According to AM05, AsIn2N (No. 156) has a density of states within about 0.2 eV of the Fermi level of 0.182 states/eV per atom and a mean Fermi velocity of 3.998 10⁵ m/s. At the r2SCAN level, spinel Na2O4W shows a theoretical widest gap near the Fermi level of 5.676 eV and a theoretical gap between filled and empty levels of 5.676 eV. At the AM05 level, LaScBiAlO6 (R3) (remark: doubtful) shows a hole mass (harmonic mean over directions) of 2.622 m_e. According to PET-OMat-S (machine-learned potential), CoMoSi (No. 216) has a formation energy of -0.20 eV per atom. At the r2SCAN+rVV10 level, a Bi dopant on a Te site (Bi_Te) (4-fold site) in AlNaTe2 (No. 38) (1 of 18 replaced) shows a density of states within about 0.4 eV of the Fermi level of 0.341 states/eV per atom. At the r2SCAN level, a neutral vacancy on the Se sublattice (V_Se) in hexagonal NiSe (periodic cell with 32 atoms) shows a density of states within about 0.4 eV of the Fermi level of 0.704 states/eV per atom. At the PBE level, a neutral vacancy on the Al sublattice (V_Al) in Al2NP (No. 166) (28-atom cell, μ_i = μ_i(pure element)) (remark: doubtful: it includes the strain energy of another functional's geometry) shows a formation energy of -1.27 eV. According to r2SCAN0, ScIn2GaN4 (R-3m) has a theoretical band gap of 3.42 eV. At the r2SCAN+rVV10 level, rocksalt PbTe (No. 225) shows a highest zone-centre vibration of the computed cell of 77.93 cm⁻¹. According to RPBE, ordered PbZr0.5Ti0.5O3 (No. 99) (remark: doubtful: it includes the strain energy of another functional's geometry) has a formation energy of -2.22 eV per atom. According to PBE, a freestanding sheet of MoS6W2 has an electron affinity of 4.08 eV. According to SevenNet-0 (machine-learned potential), Al4NiAg3 (R-3m) has a shear modulus (Hill average) of 27.18 GPa, a Young's modulus (Hill average) of 75.61 GPa, an elastic constant C11 of 133.2 GPa, an elastic constant C12 of 96.22 GPa, an elastic constant C13 of 98.46 GPa and an elastic constant C33 of 215.1 GPa. At the r2SCAN level, the (010) AlCu2Ti3 surface (No. 59) (8.3-Å-thick slab) shows a work function of 4.07 eV. According to PBEsol, the (110) fcc Ir surface (4.1-Å-thick slab) has a surface energy of 3.32 J/m². According to HSE06, a sheet of VCrP2Se8 (C2) (2 layers) has a net magnetic moment of 0.42 μB per atom. At the PBE level, the (001) surface of RuPt4 (Immm) (20.7 Å film) shows a work function of 5.00 eV. According to rev-vdW-DF2, Sb substituting for Se (next to 3 W) in WTaSe2Te2 (P3m1) (1 in 8) (remark: doubtful) has a density of states within about 0.4 eV of the Fermi level of 0.507 states/eV per atom. At the PET-MAD-S 1.6 (machine-learned potential) level, Hf2S8SnZr (No. 12) shows a bulk modulus of 45 GPa. According to PBE0@PBE, the (0001) surface of alpha-quartz GeO2 (P3221) (5.7 Å film) has an electron affinity of 5.51 eV. According to PBE, Pt substituting for Ni (3-fold site) in Fe3Ni20B6 (Fm-3m) (1 in 20) (remark: doubtful: the average over energy may be far from the value at the Fermi level itself, and can even change the other way) has a density of states within about 0.4 eV of the Fermi level of 0.795 states/eV per atom and a spin polarisation near the Fermi level of -26.96 %. According to PBEsol, BaSrTi2O6 (Fm-3m) (remark: doubtful: the cell and its end members may not have kept one structure) has an energy of mixing from SrTiO3 and BaTiO3 in the I4/mcm structure of 6.826 meV/atom. At the PBEsol level, a (001) surface slab of BiSn (approximately 10 Å thick, with Zn on the outermost Sn sites) shows a theoretical band gap of 0.00 eV. At the PBE+D3(BJ) level, a freestanding sheet of BiSbSeTe2 (No. 160) (3-layer slab) shows a mean distance to the nearest neighbour of 3.014 Å, a height between the outermost atoms of 26.89 Å and a mean spacing of the layers of 9.877 Å. According to LDA, a sheet of Ge2SeTe (Pmc21) (2 layers) (remark: doubtful: the cells may differ in a second way, such as a distortion that only some of them made, so their differences needn't come from the stated change) has an ionization potential of 4.46 eV. According to PBEsol, an Al dopant on a Si site (Al_Si) in orthorhombic PtSi (No. 62) (with 12.5% aluminum) has a density of states within about 0.4 eV of the Fermi level of 0.218 states/eV per atom. According to PBE, the (110) cubic CZr surface (9.9-Å-thick slab) (remark: doubtful: it includes the strain energy of another functional's geometry) has a surface energy of 3.26 J/m². Measurements on CZr (Fm-3m) find a mean surface energy of 0.9 J/m². According to r2SCAN, a neutral vacancy on the O sublattice (V_O) (site 1 of 4) in ordered Hf0.5Ti0.5O2 (No. 4) (24-atom cell, μ_i = μ_i(pure element)) (remark: doubtful: it includes the strain energy of another functional's geometry) has a formation energy of 6.03 eV. At the LDA level, the (11-20) Ca3S2Se surface (No. 187) (10.0-Å-thick slab) shows an electron affinity of 2.73 eV. At the WC level, the (11-20) ordered Ga0.5Al0.5As0.5Sb0.5 surface (No. 156) (8.4-Å-thick slab) (remark: doubtful: it includes the strain energy of another functional's geometry) shows a surface energy of 0.52 J/m². At the MACE-MPA-0 (machine-learned potential) level, CaMoO4 (I41/amd) shows a volume of 15.7 Å³ per atom. In the lab, CaMoO4 (I41/a) shows a volume of 12.99 Å³/atom (298 K, diffraction). At the PBE level, InN4Sc2Y (No. 119) shows a lattice constant a of 4.668 Å and a lattice constant c of 9.313 Å. At the rigid-ion Morse (force field) level, the (0001) surface of geikielite (MgTiO3) (R-3) (9.2 Å film) shows a surface energy of 1.10 J/m².